Volume, by material and method

### K2Na2Eu4Ta2O13 (C2/c)
| source | value | notes |
|---|---|---|
| r2SCAN | 14.87 Å³/atom | calculated |
| expt. | 14.89 Å³/atom | 294 K, diffraction |

### BiU2N2 (I4/mmm)
| source | value | notes |
|---|---|---|
| r2SCAN | 19.53 Å³/atom | calculated |
| PBE | 19.2 Å³/atom | calculated |
| MACE-MPA-0 (machine-learned potential) | 19.01 Å³/atom | calculated |
| r²SCAN+rVV10 | 19.17 Å³/atom | calculated |
| PBEsol | 18.29 Å³/atom | calculated |
| expt. | 19.37 Å³/atom | diffraction |

### Sc3RuC4 (Immm)
| source | value | notes |
|---|---|---|
| PBEsol | 11.23 Å³/atom | calculated |
| PBE | 11.58 Å³/atom | calculated |
| r²SCAN+rVV10 | 11.43 Å³/atom | calculated |
| LDA | 10.99 Å³/atom | calculated |
| r2SCAN | 11.5 Å³/atom | calculated |
| expt. | 11.51 Å³/atom | 293 K, diffraction |

### Co3(BO3)2 (Pnnm)
| source | value | notes |
|---|---|---|
| r²SCAN+U | 9.54 Å³/atom | calculated |
| r²SCAN+U+rVV10 | 9.45 Å³/atom | calculated |
| r2SCAN | 9.41 Å³/atom | calculated |
| HSE06 | 9.51 Å³/atom | calculated |
| expt. | 9.49 Å³/atom | diffraction |